Simulation summary

- CdAl$_{4}$As$_{4}$S in R3m: r²SCAN volume 23.3 Å³/atom
- Y2ScInN4 in Cmmm, -3% uniaxial strain along [010]: optB88-vdW volume 13.5 Å³/atom
- Nb$_{2}$NiSi$_{2}$ in Immm: PBEsol (remark: without LO-TO splitting) highest zone-center phonon 489 cm-1
- Co$_{2}$B in I4/mcm, -0.8% (001) biaxial strain: r²SCAN (remark: without LO-TO splitting) highest zone-center phonon 540 cm-1
- Sc$_{2}$InTe in R3m, constrained to the Sc$_{2}$InSe lattice: r²SCAN (remark: doubtful) mean Fermi velocity 3.082 10⁵ m/s
- ordered Sc$_{0.75}$In$_{0.25}$N in P$\bar{4}$3m: HSE06 volume 14.6 Å³/atom
- Mn$_{2}$FeIn in P4/mmm: r²SCAN (remark: doubtful: it relaxed to a cell whose proportions differ from the given one's by over 8%; without LO-TO splitting) highest zone-center phonon 234 cm-1
- coesite (SiO2) in C2/c, -0.5% biaxial strain in the (010) plane: non-SCC DFTB (tight binding) volume 10.9 Å³/atom [lab value: unstrained SiO2 (C2/c): volume = 12.71 Å³/atom (diffraction)]
- 3R-MoS$_{2}$ in R3m, +2% strain along the [1$\bar{1}$00] axis, no transverse cell relaxation: LDA+SOC energy relative to the unstrained cell 4.948 meV/atom, uniaxial stress, positive in tension 4.596 GPa
- VW in Cmme: r²SCAN volume 14.7 Å³/atom
- KCN in Pnma: r²SCAN formation energy -0.33 eV/atom [lab value: KCN (Fm-3m): formation enthalpy = -113 kJ/mol (298 K)]
- TiPdAl in P-62m: LDA density of states within about 0.2 eV of the Fermi level 0.754 states/eV per atom
- MgSnN$_{2}$ in P3m1: LDA volume 13.7 Å³/atom
- Nb$_{2}$GaC in R$\bar{3}$m: SCAN volume 14.6 Å³/atom
- BaSrAg2SbAs in C2/m: HSE06 theoretical band gap 0.57 eV
- CdWN$_{2}$ in P6$_{3}$/mmc: PET-OMAD-S (machine-learned potential) elastic constant C44 31.30 GPa, Poisson's ratio (Hill average) 0.335
- K$_{2}$HSeI in P2$_{1}$/m: r²SCAN lowest optical phonon at the zone centre (negative if imaginary) 34.84 cm⁻¹, mean electronic relative permittivity 2.829, long-wavelength refractive index (mean over directions) 1.682
- LaZrCo2Sn2 in P-3m1: MACE-MPA-0 (machine-learned potential) volume 21.4 Å³/atom
- rhombohedral Ag3AuTe2 in #155: PBEsol volume 27.8 Å³/atom [lab value: Ag3AuTe2 (I4132): volume = 23.37 Å³/atom (diffraction)]
- B2 FeSi: MS-B86bl density of states within about 0.2 eV of the Fermi level 0.160 states/eV per atom
- VFeSb in P6$_{3}$/mmc, under uniaxial strain of -3% in the [1$\bar{1}$00] direction: WC (remark: doubtful) magnetic moment 0.00 μB/atom
- MgMoNi2C in #123, on the lattice of MgFeNi2C: r²SCAN (remark: without LO-TO splitting) highest zone-center phonon 862 cm-1
- Nb$_{2}$Ag in P4/nmm: r2SCAN+SOC volume 17.8 Å³/atom
- NaBiS$_{2}$ in Pm: PBEsol lowest optical phonon at the zone centre (negative if imaginary) 33.87 cm⁻¹, mean lattice thermal conductivity at 300 K 2.295 W/(m K), mean lattice thermal conductivity at 300 K with a single isotope of each element 2.309 W/(m K)
- HfVGe$_{2}$ in Imm2: HSE03 (remark: doubtful: it relaxed to a cell whose proportions differ from the given one's by over 8%) volume 17.7 Å³/atom
- Co$_{2}$C in Pnnm, under uniaxial strain of +2.4% in the [100] direction: r²SCAN (remark: without LO-TO splitting) highest zone-center phonon 687 cm-1
- InGa3P4 in R3m: TPSS (remark: doubtful: it includes the strain energy of another functional's geometry) formation energy -0.33 eV/atom
- KNaGe$_{2}$H$_{6}$ in Pm: PBEsol formation energy -0.10 eV/atom
- BaV$_{2}$O$_{6}$ in Pbam: AM05 volume 13.0 Å³/atom
- LaC$_{2}$ in I4/mmm, constrained to the EuC$_{2}$ lattice: HSE06 density of states within about 0.2 eV of the Fermi level 0.296 states/eV per atom, mean Fermi velocity 8.523 10⁵ m/s
- Cs3F2Cl in P-3m1: WC theoretical smallest direct gap 4.891 eV
- Li2AlCoO4 in P2/m: PBEsol formation energy -2.17 eV/atom